HSE06 gives substitutional Zr on the Ta site in monoclinic TlCu2TaS4 (space group Pm, monoclinic) (sublattice concentration 1/4) a theoretical largest eigenvalue gap in the neighborhood of the Fermi level of 2.576 eV and a theoretical energy gap between occupied and unoccupied states of 0.000 eV.
r2SCAN+rVV10 predicts that titanite-type CaAlSiO4F has a theoretical largest eigenvalue gap in the neighborhood of the Fermi level of 6.179 eV and a theoretical energy gap between occupied and unoccupied states of 6.179 eV.
HSE06 gives substitutional Sb on the Se site in monoclinic NaAlSe2 (space group C2/c, monoclinic) (sublattice concentration 1/16) a theoretical largest eigenvalue gap in the neighborhood of the Fermi level of 1.628 eV, a theoretical energy gap between occupied and unoccupied states of 1.113 eV, a cell spin magnetic moment of 1 μB and a maximum site-projected spin moment of 0.475 μB.
HSE06+D3(BJ) predicts that substitutional N on the O site (1-fold site) in tetragonal BaH5O3Br (space group P4/nmm, tetragonal) (sublattice concentration 1/12) has a theoretical largest eigenvalue gap in the neighborhood of the Fermi level of 3.313 eV, a theoretical energy gap between occupied and unoccupied states of 2.704 eV, a cell spin magnetic moment of 1 μB and a maximum site-projected spin moment of 0.616 μB.
r2SCAN+rVV10 predicts that substitutional Te on the I site in hexagonal SrHOI (space group P63mc, hexagonal) (sublattice concentration 1/8) has a theoretical largest eigenvalue gap in the neighborhood of the Fermi level of 3.014 eV and a theoretical energy gap between occupied and unoccupied states of 0.000 eV.
HSE06 gives double perovskite Ba2MgMoO6 a theoretical largest eigenvalue gap in the neighborhood of the Fermi level of 3.446 eV and a theoretical energy gap between occupied and unoccupied states of 3.446 eV. In experiments on it, the band gap is 2.7 eV (powder, diffuse reflectance).
HSE06 gives substitutional Si on the Zn site in monoclinic zinc molybdate (space group P2/c, monoclinic) (sublattice concentration 1/4) a theoretical largest eigenvalue gap in the neighborhood of the Fermi level of 1.673 eV and a theoretical energy gap between occupied and unoccupied states of 1.673 eV. When undoped ZnMoO4 (P2/c) is measured, the band gap is 3.17 eV (powder, diffuse reflectance).
HSE06 predicts that substitutional N on the O site (3-fold site) in monoclinic LuBiO4 (space group C2/c, monoclinic) (sublattice concentration 1/16) (remark: doubtful: the result may have an error that comes from the set-up or the analysis) has a theoretical largest eigenvalue gap in the neighborhood of the Fermi level of 1.713 eV.
HISS predicts that substitutional C on the O site (next to 2 Ni and 1 W) in monoclinic nickel tungstate (space group P2/c, monoclinic) (sublattice concentration 1/16) (remark: not the ground state) has a theoretical largest eigenvalue gap in the neighborhood of the Fermi level of 2.320 eV, a theoretical energy gap between occupied and unoccupied states of 2.320 eV, a cell spin magnetic moment of 8 μB and a maximum site-projected spin moment of 1.787 μB. Measurements on undoped NiWO4 (monoclinic wolframite, P2/c) find a band gap of 3.0 eV (powder, 300 K, optical absorption).
r2SCAN+D3(BJ) gives substitutional Sb on the Ti site in orthorhombic TiGe3O8 (space group Pmmm, orthorhombic) (sublattice concentration 1/4) a theoretical largest eigenvalue gap in the neighborhood of the Fermi level of 1.742 eV and a theoretical energy gap between occupied and unoccupied states of 0.385 eV.
rev-vdW-DF2 predicts that lithium niobite (LiNbO2) has a theoretical largest eigenvalue gap in the neighborhood of the Fermi level of 1.633 eV and a theoretical energy gap between occupied and unoccupied states of 1.633 eV.
sX-LDA gives orthorhombic SrLaAuSTe2 (space group Cmcm, orthorhombic) a theoretical largest eigenvalue gap in the neighborhood of the Fermi level of 1.121 eV and a theoretical energy gap between occupied and unoccupied states of 1.121 eV.